Computed values

LDA (VWN) predicts that Ir$_3$RuSc$_4$ (space group Im-3m) (remark: doubtful: it includes the strain energy of another functional's geometry) has an energy of mixing ΔE$_{mix}$ (reference states: ScIr and ScRu, both in space group Pm-3m) of -40.20 meV/atom.
rigid-ion Morse (force field) gives Al$_2$SrO$_4$ (space group C2) (under biaxial strain of +0.75% in the (010) plane) a strain energy per atom of 0.513 meV/atom and a mean in-plane stress (negative in compression) of 0.833 GPa.
mTASK predicts that In$_2$CdS$_2$Se$_2$ (space group C2) has a directionally averaged hole effective mass (harmonic mean) of 0.531 m_e.
DFT-PBEsol gives ZnMg$_3$Cd$_2$S$_6$ (space group P1) an E$_f$ of -1.06 eV atom⁻¹.
DFT-HSE06 predicts that ThCd$_2$S$_4$ (space group Cmmm) (with the lattice vectors of Ca$_2$ThS$_4$) has a calculated smallest valence-to-conduction band gap at the same k-point of 1.157 eV.
MS-B86bl gives BiInNi (space group P6$_3$mc) a density of states within about 0.2 eV of the Fermi energy of 0.556 states/eV per atom.
DFT-r2SCAN gives BiIn$_2$SbS$_6$ (space group Pmn2$_1$) (under biaxial strain of -0.75% in the (100) plane) a cell volume per atom of 24.3 Å^3/atom.
DFT-r2SCAN gives NaSbTe$_2$ (space group R3m) an average lattice thermal conductivity at room temperature of 0.983 W m-1 K-1, a κ$_{ph}$(300 K) perpendicular to the c axis of 1.156 W m-1 K-1, a c-axis κ$_{lat}$ at room temperature of 0.636 W m-1 K-1 and a κ$_l$,avg (300 K, no isotope scattering) of 0.985 W m-1 K-1. As measured, NaSbTe2 (alloy, Fm-3m) has a thermal conductivity of 0.75 W/(m K) (300 K).
DFT-r2SCAN predicts that InCu2Bi (space group Pm) (at 8 GPa) has a lowest optical-branch frequency at the BZ center (negative for an imaginary mode) of 80.75 cm⁻¹.
r²SCAN+SOC gives SnAlInLa (space group Pmmm) a cell volume per atom of 25.6 Å^3/atom.
DFT-PBEsol predicts that KScTe$_2$ (space group R3m) has a lowest optical-branch frequency at the BZ center (negative for an imaginary mode) of 57.84 cm⁻¹.
DFT-r2SCAN predicts that TlLi$_3$ (space group Fm-3m) (under biaxial strain of -0.5% in the (111) plane) has an a of 6.623 Å, a crystal density of 5.150 g/cm³, a mean nearest-neighbor separation of 2.863 Å, a min. Li–1NN distance of 2.863 Å, a longest Li bond length in the first coordination shell of 2.883 Å and a lattice strain perpendicular to the (111) planes of 0.175 %. Experiment gives unstrained TlLi3 (Fm-3m) a = 6.671 Å (diffraction).